Computed values

With HSE06+D3, we obtain for Bi2Se2Te (R3m) (+1% biaxial strain in the (0001) plane) a lattice parameter a of 4.252 Å, a unit-cell edge length c of 29.70 Å, a mass density of 7.537 g/cm^3, an average nearest-neighbor distance of 2.969 Å, a minimum first-shell coordination distance d_min of Se of 2.871 Å and a longest Se bond length in the first coordination shell of 3.102 Å. In the lab, unstrained Bi2Se2Te (tetradymite structure, R-3m) shows a density of 7.94 g/cm³ (from X-ray cell).

With DFT-r2SCAN, we obtain for Ni₂P (I4/mcm) a lattice parameter a of 5.035 Å, a mass density of 7.145 g/cm^3 and an average nearest-neighbor distance of 2.277 Å. Experimentally, Ni2P (P-62m) has a density of 7.33 g/cm³ (300 K).

Calculations on Sc₂TiZnN (P4/mmm) (-4.5% uniaxial strain along [001]) with DFT-r2SCAN yield a lattice parameter a of 4.415 Å, a unit-cell edge length c of 3.955 Å, a mass density of 4.678 g/cm^3, an average nearest-neighbor distance of 2.267 Å, a minimum first-shell coordination distance d_min of Ti of 1.977 Å and a longest Ti bond length in the first coordination shell of 1.977 Å.

With DFT-r2SCAN, we obtain for Ti8Fe6IrRh (I4/mmm) (remark: doubtful) a lattice parameter a of 4.240 Å, a unit-cell edge length c of 24.19 Å, a mass density of 7.737 g/cm^3 and an average nearest-neighbor distance of 2.572 Å.

With DFT-r2SCAN, we obtain for MnAu5 (Pmmn) (spins ferromagnetic) a lattice parameter a of 3.949 Å, a b-axis length of 8.882 Å, a unit-cell edge length c of 5.896 Å, a mass density of 16.70 g/cm^3 and an average nearest-neighbor distance of 2.847 Å.

With r2SCAN+rVV10, we obtain for Ga2AlN2P (P63mc) (-3% uniaxial strain along [1-100]) a lattice parameter a of 3.316 Å, a unit-cell edge length c of 16.90 Å, a mass density of 4.561 g/cm^3, an average nearest-neighbor distance of 1.979 Å, a minimum first-shell coordination distance d_min of Ga of 1.944 Å and a longest Ga bond length in the first coordination shell of 2.035 Å.

Calculations on BaHfAsPO8 (Cm) with DFT-HSE06 yield a lattice parameter a of 8.651 Å, a b-axis length of 5.430 Å, a unit-cell edge length c of 7.932 Å, a mass density of 4.905 g/cm^3, an average nearest-neighbor distance of 1.733 Å and a conventional unit cell angle β of 92.63 degrees.

Calculations on Sc2Au2Zn3 (C2/m) (-2.4% biaxial strain in the (100) plane) with DFT-r2SCAN yield a lattice parameter a of 9.721 Å, a b-axis length of 4.239 Å, a unit-cell edge length c of 6.224 Å, a mass density of 9.350 g/cm^3, an average nearest-neighbor distance of 2.608 Å and a minimum first-shell coordination distance d_min of Zn of 2.447 Å.

Calculations on ZrO2 (Pca21) with DFT-HSE06 yield a lattice parameter a of 5.269 Å, a b-axis length of 5.061 Å, a unit-cell edge length c of 5.086 Å, a mass density of 6.035 g/cm^3, an average nearest-neighbor distance of 2.066 Å and a minimum first-shell coordination distance d_min of O of 2.036 Å. In experiments on it, a = 5.26, b = 5.068, c = 5.077 Å (diffraction, on the paper's own axes). In experiments on ZrO2 (monoclinic, P21/c), the density is 5.89 g/cm³ (298 K).

Calculations on AlBiO₃ (C2/m) (+2% biaxial strain in the (001) plane) with DFT-r2SCAN yield a lattice parameter a of 9.856 Å, a b-axis length of 3.946 Å, a unit-cell edge length c of 6.452 Å, a mass density of 7.599 g/cm^3, an average nearest-neighbor distance of 1.933 Å and a minimum first-shell coordination distance d_min of Al of 1.861 Å. When unstrained AlBiO3 (perovskite, R3c) is measured, the density is 8.201 g/cm³ (from unit-cell volume).

With DFT-PBEsol, we obtain for Co₂PtSiGe (Amm2) (at 6 GPa) a lattice parameter a of 5.068 Å, a b-axis length of 3.403 Å, a unit-cell edge length c of 7.767 Å, a mass density of 10.26 g/cm^3 and an average nearest-neighbor distance of 2.344 Å.

Calculations on Na₃Mn₂BiO₆ (C2) (+1.5% biaxial strain in the (001) plane) with DFT-r2SCAN yield a lattice parameter a of 5.883 Å, a b-axis length of 9.469 Å, a unit-cell edge length c of 5.803 Å, a mass density of 5.374 g/cm^3, an average nearest-neighbor distance of 2.074 Å and a minimum first-shell coordination distance d_min of O of 1.934 Å.